Simulation summary

Crystal & Symmetry & System & Method & Remark & Result & measured \\
\hline
Mg$_2$HfIr$_3$ & Cmmm, #65 & - & DFT-r2SCAN & - & mass density 14.28 g/cm³; ΔE vs. competing phases -5 meV per atom; cohesive energy 5.94 eV per atom; Fermi-level density of states 0.26 per eV per atom & - \\
gamma-Ni$_2$SiO$_4$(100) & - & - & r2SCAN+U+rVV10 & - & ionization potential 6.8 eV & - \\
CdAlBiTe & R3m, #160 & - & HSE06+D3 & - & theoretical band-gap energy 0.9 eV & - \\
Cu$_2$BeSiS$_4$ & I$\bar{4}$2m, #121 & - & r2SCAN+rVV10 & - & degree of elongation of the equilibrium particle shape 1; equilibrium morphology flatness 1.01; percentage area of the main crystallographic form in the equilibrium habit 37 %; ⟨γ⟩_Wulff 0.783 J/m^2; formation energy of a 5 nm nanoparticle -0.609 eV per atom; Wulff crystal sphericity 0.95 & - \\
SrS$_3$ & Aea2, #41 & - & HSEsol & - & heat of formation -1.2 eV per atom & - \\
chalcopyrite-type CuPN$_2$(102) & - & - & DFT-r2SCAN & - & work function φ 5.5 eV & - \\
Cu3TaTe4 & P-43m & - & the study of doping limits (r2SCAN+rVV10, against HSE06's band edges) & - & n-type dopability limit below the conduction-band minimum (CBM) 0.24 eV; lowest Fermi level attainable by p-type doping, referenced to the VBM -0.29 eV & - \\
Cu2ZnSiTe2Se2 & C2 & - & DFT-HSE06 & - & theoretical min. direct gap 1.58 eV; mass density 5.43 g/cm³; ΔE vs. competing phases 19 meV per atom & - \\
AgPtO$_2$(101) & P2/m, #10 & - & the study of adsorption in HSE06+D4 (starting from r2SCAN's structures) & - & adsorption energy ΔE_H calculated with HSE06+D4 -2.085 eV & - \\
BaAuZn$_2$Ge(112) & I4mm, #107 & - & DFT-r2SCAN & - & surface energy γ 0.8 J/m^2 & - \\
Sc$_5$As$_3$ & Pnma, #62 & - & r2SCAN+rVV10 & - & mass density 4.76 g/cm³; ΔE vs. competing phases -7 meV per atom; cohesive energy 5.05 eV per atom; Fermi-level density of states 0.70 per eV per atom & - \\
Y$_4$ThN$_5$ & C2/m, #12 & - & DFT-r2SCAN & - & ⟨γ⟩_Wulff 1.124 J/m^2; equilibrium morphology flatness 1; degree of elongation of the equilibrium particle shape 1.05; Wulff crystal sphericity 0.81; formation energy of a 5 nm nanoparticle -1.755 eV per atom & - \\
KAs & P2$_1$2$_1$2$_1$, #19 & - & r2SCAN+rVV10 & - & volume per atom 30 Å³/atom & volume = 31.13 Å³/atom (293 K, diffraction) \\
Ti2Nb2C3 & C2/m & (101) surface & DFT-r2SCAN & - & work function φ 4.2 eV & - \\
PbSn & F-43m & (311) surface & r2SCAN+rVV10 & - & surface energy γ 0.6 J/m^2 & - \\
La3PtI3 & I4132 & (321) surface & r2SCAN+rVV10 & - & surface energy γ 0.6 J/m^2 & - \\
TaV2C2 & R-3m & - & DFT-PBEsol & - & bulk modulus K 254 GPa & - \\
LiLaSb(001) & P4/nmm, #129 & - & RPBE & - & carbon adsorption energy calculated with the RPBE functional 3.16 eV & - \\
Sr$_7$In$_3$N$_2$ & Cmmm, #65 & - & r2SCAN+rVV10 & - & volume per atom 29 Å³/atom & - \\
Y17Bi6AlO36 & P1 & - & r2SCANh & with spin-orbit coupling & ΔE vs. competing phases 132 meV per atom & - \\
CdZn$_3$Te$_4$ & P$\bar{4}$3m, #215 & - & DFT-HSE06 & - & theoretical min. direct gap 2.04 eV; theoretical band gap in the presence of spin-orbit coupling 1.74 eV & - \\
L12 PtCu$_3$(100) & - & - & DFT-r2SCAN & - & surface energy γ 1.9 J/m^2 & - \\
Re$_5$Co$_2$ & R$\bar{3}$m, #166 & - & DFT-r2SCAN & - & shear modulus μ 107 GPa; Young's modulus of elasticity 287 GPa & - \\
CdZn4O5 & Cc & (50-2) surface & DFT-r2SCAN & - & surface energy γ 1.1 J/m^2 & - \\